With PET-OMat-S (machine-learned potential), we obtain for intermetallic LaCoZn<sub>3</sub> (Pm-3m, no. 221) (at 10 GPa) a cell volume per atom of 17.9 A^3/atom. With WC, we obtain for intermetallic Ti<sub>3</sub>Pb (Pm-3m, no. 221) (remark: without LO-TO splitting) a top zone-centre optical mode of 241 cm^-1. Calculations on GeSi<sub>7</sub>C<sub>2</sub> (Imm2, no. 44) (+2.25% shear strain between [010] and [001]) with HSE12s yield a calculated energy gap of 0.00 eV. With HSE06, we obtain for KIrS2 (P-3m1) a bulk modulus B of 79 GPa. With r2SCAN+SOC, we obtain for B2 CoGa (Pm-3m, no. 221) (at 15 GPa) a density of electronic states g(E) within roughly 0.2 eV on either side of the Fermi level of 0.549 states/eV per atom and a Fermi-surface average of v<sub>F</sub> of 2.868 10⁵ m/s. With vdW-DF-cx, we obtain for Ba<sub>2</sub>HfOS<sub>3</sub> (Immm, no. 71) a calculated lowest direct bandgap of 1.511 eV. With r²SCAN, we obtain for ScMnNS (P4/mmm, no. 123) an E<sub>form</sub> of -1.27 eV atom⁻¹. With MACE-MPA-0 (machine-learned potential), we obtain for ZrB<sub>12</sub> (zirconium dodecaboride) (Fm-3m, no. 225) (-1% biaxial strain in the (001) plane) a cell volume per atom of 7.8 A^3/atom. Experimentally, unstrained ZrB12 (Fm-3m) has a volume of 7.82 Å³/atom (293 K, diffraction).